{"formula": "trigonal GeSi₂", "sg": "P3̄m1", "case": "+2% biaxial strain in the (0001) plane, other dimensions held", "xc": "HSE06@PBE", "calculated minimum direct energy gap [eV]": 1.470}
{"formula": "CuPt-ordered Ga2PAs", "sg": "R3m", "xc": "GW (G₀W₀@PBEsol)", "calculated minimum direct energy gap [eV]": 1.787, "experiment": "GaP0.5As0.5 (alloy, F-43m): smallest direct gap = 2.04 eV (polycrystal, 1e+17 carriers per cm³, 300 K, electroreflectance)"}
{"formula": "In₆TeSe₃S₂", "case": "two-dimensional structure", "xc": "HSE06@PBE", "calculated minimum direct energy gap [eV]": 2.429}
{"formula": "rhombohedral K₂BiSbO₆", "sg": "R3", "xc": "GGA-PBEsol", "calculated minimum direct energy gap [eV]": 1.556}
{"formula": "orthorhombic Ba₂SrZr₃O₉", "sg": "Pmm2", "xc": "HSEsol", "calculated minimum direct energy gap [eV]": 4.956}
{"formula": "γ-germanium(IV) nitride", "case": "-0.75% biaxial strain in the (001) plane", "xc": "r2SCAN0", "calculated minimum direct energy gap [eV]": 4.435}
{"formula": "hexagonal Ba₃SeTe₂", "sg": "P6̄m2", "xc": "rev-vdW-DF2", "calculated minimum direct energy gap [eV]": 2.044}
{"formula": "cubic zirconium oxide", "xc": "GW (G₀W₀@PBE)", "calculated minimum direct energy gap [eV]": 5.032, "experiment": "ZrO2 (monoclinic, P21/c): smallest direct gap = 5.3 eV (electron energy loss spectroscopy)"}
{"formula": "cubic elemental tin (Sn)", "sg": "Fd3̄m", "case": "at 8 GPa", "xc": "HSE06", "calculated minimum direct energy gap [eV]": 0.901, "experiment": "Sn (α, Fd-3m) at ambient pressure: band gap = 0.0 eV (0 K)"}
{"formula": "Pb2SnTiO6", "sg": "P4/mmm", "case": "at 12 GPa", "xc": "HSE06", "calculated minimum direct energy gap [eV]": 3.770}
{"formula": "orthorhombic Zr₂GeSiO₈", "sg": "Pmmm", "xc": "GGA-PBE", "calculated minimum direct energy gap [eV]": 1.073}
{"formula": "orthorhombic Pb₃SSe₂", "sg": "Immm", "xc": "r²SCAN", "calculated minimum direct energy gap [eV]": 0.646}